Task: estimate the MACE-MPA-0+D3(BJ) (machine-learned potential) result for Ba₂SnPbO₆ (barium tin lead oxide) (space group Fm3̄m, no. 225).
Answer: cell volume per atom 15 A^3/atom

Q: What does HSE06 give for SnSi₃O₈ (space group C2, no. 5)?
A: The calculated energy gap is 5.3 eV.

Task: estimate the SevenNet-l3i5 (machine-learned potential) result for BaMoS₃ (barium molybdenum sulfide) (space group P6₃/mmc, no. 194) (+0.8% biaxial strain in the (11-20) plane).
Answer: total energy per atom referenced to zero strain 0.748 meV atom⁻¹ and mean biaxial stress (tension positive) 0.641 GPa

Q: What does SevenNet-l3i5 (machine-learned potential) give for HfRhGe (hafnium rhodium germanide) (space group P6̄2m, no. 189)?
A: The cell volume per atom is 17 A^3/atom.

Task: estimate the PBE result for BaMnSb2 (space group I4/mmm).
Answer: lattice constant a 4.460 Å, unit cell dimension c 24.54 Å, mass per unit volume 5.930 g/cm³, average nearest-neighbor distance 3.050 Å, shortest Ba–X distance (X in the first shell) 3.575 Å and maximum distance from Ba to its first-shell neighbors 4.015 Å
When BaMnSb2 (I4/mmm) is measured, a = 4.53, c = 24.34 Å (diffraction).

Task: estimate the PBEsol result for a sheet of ReSTe (remark: doubtful).
Answer: average nearest-neighbor distance 2.493 Å, out-of-plane distance between the outermost atoms 3.546 Å, lattice constant a 3.190 Å and average nearest-neighbor distance at the 3-coordinate Re site 2.346 Å

Q: What does HSE06+SOC give for rock-salt YbS (space group Fm-3m)?
A: The calculated lowest direct bandgap is 0.499 eV.

Task: estimate the PBE result for WCrO₄ (tungsten chromium oxide) (space group Cmmm, no. 65) (remark: doubtful: the cell's symmetry or starting geometry may have kept it from a lower structure).
Answer: mass per unit volume 7.752 g/cm³, average nearest-neighbor distance 1.957 Å, lattice constant a 6.565 Å, cell parameter along the b axis 6.796 Å, unit cell dimension c 2.879 Å and average nearest-neighbor distance at the 6-coordinate W site 1.987 Å

Task: estimate the PBE result for VOSe (space group Cmmm, no. 65).
Answer: net magnetic moment μ 0.3 μB per atom

Q: What does PBE give for AgCuGa₂Se₄ (silver copper gallium selenide) (space group I4̄, no. 82)?
A: The lattice constant a is 5.841 Å, the unit cell dimension c is 11.35 Å, the mass per unit volume is 5.376 g/cm³, the average nearest-neighbor distance is 2.481 Å, the shortest Se–X distance (X in the first shell) is 2.454 Å and the maximum distance from Se to its first-shell neighbors is 2.633 Å.

Task: estimate the r2SCAN+rVV10 result for TaMo₃S₈ (tantalum molybdenum sulfide) (space group Imm2, no. 44) (-0.5% uniaxial strain along [010]).
Answer: density of states within about 0.4 eV of the Fermi energy 0.215 states/eV per atom

Task: estimate the PBE result for MgCdSe₂ (magnesium cadmium selenide) (space group R3m, no. 160) (+0.5% biaxial strain in the (10-10) plane) (remark: without LO-TO splitting).
Answer: highest-frequency Γ mode without LO–TO splitting 266 cm⁻¹

Q: What does PBEsol give for NaSb (sodium antimonide) (space group P4/mmm, no. 123) (+1% biaxial strain in the (001) plane)?
A: The density of states within about 0.2 eV of the Fermi energy is 0.321 states/eV per atom, the average Fermi velocity is 11.57 10⁵ m/s, the total energy per atom referenced to zero strain is 1.060 meV atom⁻¹ and the mean biaxial stress (tension positive) is 0.993 GPa.

Task: estimate the SevenNet-0 (machine-learned potential) result for InAlO3 (space group R32).
Answer: C44 68.60 GPa, polycrystalline Poisson's ratio ν (Hill average) 0.317, v_L (polycrystal) 6.953 km/s, transverse elastic wave velocity in the polycrystal 3.597 km/s and elastic Debye temperature θ_D 540.4 K

Q: What does MACE-MPA-0 (machine-learned potential) give for Ag2In (space group P63/mmc) (at 10 GPa)?
A: The cell volume per atom is 18 A^3/atom.

Task: estimate the LDA result for PHF₂ (space group P2₁2₁2₁, no. 19) (at 3 GPa).
Answer: calculated lowest direct bandgap 2.436 eV

Task: estimate the LDA result for a freestanding sheet of SnIn₂Te₄ (tin indium telluride) (on the lattice of SnSc2Te4).
Answer: vacuum work function 5.2 eV

Q: What does r2SCAN give for delta-ZrH2 (space group Fm-3m)?
A: The density of states within about 0.2 eV of the Fermi energy is 0.442 states/eV per atom and the average Fermi velocity is 2.674 10⁵ m/s.

Q: What does PET-OMat-S (machine-learned potential) give for PbSi4 (space group R3m)?
A: The bulk modulus K is 62 GPa.

Q: What does PBE give for the W-Co-Al compound W₂CoAl₅ (space group P4/mmm, no. 123) (+1% uniaxial strain along [100])?
A: The net magnetic moment μ is 0.2 μB per atom.

Q: What does SCAN give for SiC (space group P-6m2) (remark: doubtful: it includes the strain energy of another functional's geometry)?
A: The formation enthalpy is 1.1 eV atom⁻¹.
In the lab, SiC (phase not stated) shows a formation enthalpy of -66.2 kJ/mol (298 K).

Task: estimate the PBEsol result for PdPtF6 (space group R-3).
Answer: cell volume per atom 13 A^3/atom
Experimentally, it has a volume of 13.11 Å³/atom (diffraction).

Q: What does PBEsol give for the Er-Ag-Sn compound ErAgSn (space group F4̄3m, no. 216)?
A: The density of states within about 0.2 eV of the Fermi energy is 2.807 states/eV per atom, the average Fermi velocity is 0.748 10⁵ m/s, the near-E_F spin polarization is -89.84 % and the maximum local spin moment is 2.531 μ_B.

Task: estimate the r2SCAN result for Mo₂GeSi₃ (space group Amm2, no. 38) (+1.6% uniaxial strain along [100]).
Answer: lattice constant a 4.645 Å, cell parameter along the b axis 4.568 Å, unit cell dimension c 7.894 Å, mass per unit volume 6.916 g/cm³, average nearest-neighbor distance 2.595 Å and shortest Mo–X distance (X in the first shell) 2.603 Å

Q: What does PBE give for HfSiO₄ (space group R3̄m, no. 166) (-1.5% biaxial strain in the (0001) plane)?
A: The total energy per atom referenced to zero strain is 4.651 meV atom⁻¹ and the mean biaxial stress (tension positive) is -2.024 GPa.

Task: estimate the LDA result for ScInN₂ (scandium indium nitride) (space group C2/m, no. 12) (+1% biaxial strain in the (001) plane).
Answer: effective mass of electrons 0.46 m_0

Q: What does GFN1-xTB (tight binding) give for zinc-blende BP (-1.5% biaxial strain in the (111) plane)?
A: The cell volume per atom is 12 A^3/atom.
Measurements on unstrained BP (F-43m) find a volume of 11.68 Å³/atom (diffraction).

Task: estimate the PBEsol result for Cd₆S₅Se (space group P3m1, no. 156) (+0.8% biaxial strain in the (10-10) plane).
Answer: unit cell dimension c 20.43 Å, mass per unit volume 4.993 g/cm³, average nearest-neighbor distance 2.534 Å, shortest S–X distance (X in the first shell) 2.523 Å, maximum distance from S to its first-shell neighbors 2.533 Å and ε_zz (z normal to the (101̄0) plane) -0.901 %

Q: What does r2SCAN give for SnCdSSe (space group R3m)?
A: The calculated energy gap is 0.3 eV.

Task: estimate the PBE result for GaAl₄BN₆ (space group Cm, no. 8) (at 3 GPa).
Answer: lattice constant a 11.21 Å, cell parameter along the b axis 3.050 Å, unit cell dimension c 7.178 Å, mass per unit volume 3.815 g/cm³, average nearest-neighbor distance 1.789 Å and shortest N–X distance (X in the first shell) 1.574 Å

Q: What does PBE+D3(BJ) give for SnPtS₄ (tin platinum sulfide) (space group P2/m, no. 10) (-0.5% biaxial strain in the (100) plane)?
A: The lattice constant a is 5.339 Å, the cell parameter along the b axis is 3.614 Å, the unit cell dimension c is 6.226 Å, the mass per unit volume is 6.111 g/cm³, the average nearest-neighbor distance is 2.426 Å and the shortest Pt–X distance (X in the first shell) is 2.401 Å.

Q: What does PBEsol give for L10 MnAl (on the lattice of MnGa)?
A: The net magnetic moment μ is 1.2 μB per atom.